{"formula": "Ba2Zn2PAsO", "sg": "Cm", "case": "Hg substituting for Zn (site 2 of 2), 1 in 8", "xc": "PET-OMat-S (machine-learned potential)", "substitutional energy [eV]": 1.11}
{"formula": "SrCu7O12", "sg": "Im-3", "case": "F substituting for O, 1 in 24", "xc": "r2SCAN", "substitutional energy [eV]": -2.04}
{"formula": "Zr3ON", "sg": "R3c", "xc": "PBEsol", "theoretical E_gap [eV]": 0.00}
{"formula": "Cu2AlBSe4(100) surface", "sg": "I-4", "case": "8.1 Å thick layer", "xc": "r2SCAN", "remark": "doubtful: the cells may differ in a second way, such as a distortion that only some of them made, so their differences needn't come from the stated change", "surface energy [J m⁻²]": 0.87}
{"formula": "Ti2Sn(001) surface", "sg": "I4/mmm", "case": "9.0 Å thick layer", "xc": "vdW-DF2", "remark": "doubtful: it includes the strain energy of another functional's geometry", "surface energy [J m⁻²]": 2.58}
{"formula": "Rb2PdO2(010) surface", "sg": "Cmc21", "case": "22.3 Å thick layer", "xc": "r2SCAN", "surface energy [J m⁻²]": 0.64}
{"formula": "CdHgZn3Te5(11-20) surface", "sg": "R3m", "case": "6.6 Å thick layer", "xc": "BEEF-vdW", "remark": "doubtful: it includes the strain energy of another functional's geometry", "surface energy [J m⁻²]": 0.23}
{"formula": "VPd2", "sg": "C2/m", "xc": "r2SCAN", "cell volume per atom [Å³ per atom]": 14.1, "measured": "VPd2 (Immm): volume = 14.18 Å³/atom (diffraction)"}
{"formula": "wolframite-type magnesium tungstate", "case": "Se on the O site (Se_O) (next to 1 W), substitution level 1/16", "xc": "LDA", "substitutional energy [eV]": 5.99}
{"formula": "LaCr2P2", "sg": "I4/mmm", "xc": "PBEsol+DMFT", "largest persistent d-electron local moment in the paramagnet [μB]": 0.966, "largest instantaneous d-shell moment m_inst [μB]": 2.181}
{"formula": "6R-tantalum disulfide", "case": "Lu on the Ta site (Lu_Ta) (site 1 of 2), substitution level 1/8", "xc": "rev-vdW-DF2", "electronic density of states near the Fermi level (within about 0.4 eV) [states/eV per atom]": 0.447}
{"formula": "Co3Ni8", "sg": "C2/m", "case": "(100) surface, 3.8 Å film", "xc": "LDA (VWN)", "electronic density of states near the Fermi level (within about 0.2 eV) [states/eV per atom]": 1.559, "spin polarization near EF [%]": -74.42, "highest spin magnetic moment among all atomic sites [μB]": 1.837}